Crystal & Symmetry & Case & Theory & Remark & Result & experimental value \\
\hline
InTe & P-6m2 & +1.5% biaxial strain in the (0001) plane & PET-OMat-S+D3(BJ) (machine-learned potential) & - & V/N 35.9 A^3/atom & unstrained InTe (Fm-3m): volume 29.22 Å³/atom (diffraction) \\
Cr2S3 & #148 & +0.8% uniaxial strain along [0001] & DFT-LDA & - & V/N 14.9 A^3/atom & - \\
wurtzite AlP & P63mc & at 1.5 GPa & GFN1-xTB (tight binding) & - & V/N 21.1 A^3/atom & - \\
SbTe & #194 & - & HSE03 & - & computed band-gap energy 0.00 eV & - \\
KCa4AsO3 & P-6m2 & - & DFT (PBEsol) & - & computed band-gap energy 1.21 eV & - \\
γ-GeTe & #62 & +4.5% shear strain between [001] and [010] & rev-vdW-DF2 & - & mean distance to the closest neighbouring atom 2.866 Å; shortest Ge–X distance (X in the first shell) 2.866 Å; first-shell Ge bond distance (max.) 3.280 Å & - \\
GaInZnTe4 & #5 & - & WC & - & hole effective mass m_h* harmonically averaged over directions 0.176 m₀ & - \\
BaCa2Sb2 & P-3m1 & - & PET-OMat-S (machine-learned potential) & without LO-TO splitting & maximum zone-center phonon frequency (no LO-TO splitting) 176 cm⁻¹ & - \\
cubic Na2S & - & -0.8% biaxial strain in the (001) plane & GW (G0W0 from PBE) & - & computed band-gap energy 4.21 eV & - \\
monoclinic wolframite NbScO4 & - & +1% biaxial strain in the (001) plane & HSEsol & - & computed lowest direct bandgap 5.015 eV & unstrained NbScO4 (monoclinic wolframite-type, P2/c): band gap 4.8 eV (powder, UV-vis diffuse reflectance) \\
MnGeN2 & P3m1 & -2% biaxial strain in the (0001) plane & DFT (PBE) & not the ground state & strain perpendicular to the (0001) plane 0.886 % & - \\
HfN & Fm-3m & on the lattice of NbN & optB88-vdW & - & density of states N(E) averaged over approximately E_F ± 0.2 eV 0.279 states/eV per atom; average band velocity magnitude at E_F 11.71 10⁵ m/s & - \\
ordered PtIn1.5Al0.5 & #65 & -4.5% biaxial strain in the (001) plane, other dimensions held & DFT (PBEsol) & - & mean distance to the closest neighbouring atom 2.571 Å; shortest Pt–X distance (X in the first shell) 2.493 Å; first-shell Pt bond distance (max.) 2.738 Å & - \\
Co3Ir4Ru & #3 & +6.75% shear strain between [001] and [010] & LAK & doubtful & energy difference ΔE with respect to the unstrained lattice 25.47 meV per atom; shear stress τ 9.668 GPa & - \\
Co9FeMn2 & #123 & - & WC & - & density of states N(E) averaged over approximately E_F ± 0.4 eV 1.532 states/eV per atom; spin polarization near the Fermi level -14.83 %; largest local magnetic moment (spin contribution) 2.590 Bohr magnetons & - \\
PdNi3 & Cmmm & +1% uniaxial strain along [001] & DFT (PBEsol) & - & density of states N(E) averaged over approximately E_F ± 0.2 eV 1.717 states/eV per atom; spin polarization near the Fermi level -80.56 %; largest local magnetic moment (spin contribution) 0.797 Bohr magnetons & - \\
trigonal Cs3Sb2Cl9 & #150 & at 6 GPa & LAK & - & hole effective mass m_h* harmonically averaged over directions 0.847 m₀ & - \\
NbMo3S8 & Pmm2 & +4.5% uniaxial strain along [001], other dimensions held & DFT-LDA & - & density of states N(E) averaged over approximately E_F ± 0.4 eV 0.231 states/eV per atom & - \\
CdPb3Te4 & #74 & - & B3LYP & - & computed band-gap energy 0.89 eV & - \\
cubic AlLaO3 & #221 & +1.6% uniaxial strain along [111] & DFT (PBE) & - & V/N 11.2 A^3/atom & unstrained AlLaO3 (Pm-3m): volume 11.08 Å³/atom (diffraction) \\
WReSe4 & P-6m2 & - & PBE+D3(BJ) & - & net magnetization 0.06 μB per atom & - \\
Ga6SbPTe4 & C2/m & - & PET-MAD-S 1.6 (machine-learned potential) & - & lowest zone-center optical phonon frequency (negative if imaginary) 29.30 cm⁻¹ & - \\
defect pyrochlore W2CsO6 & - & - & LAK & - & density of states N(E) averaged over approximately E_F ± 0.4 eV 0.497 states/eV per atom & - \\
Co9Ag & Amm2 & - & r²SCAN+rVV10 & doubtful: it includes the strain energy of another functional's geometry & heat of formation 0.14 eV per atom & - \\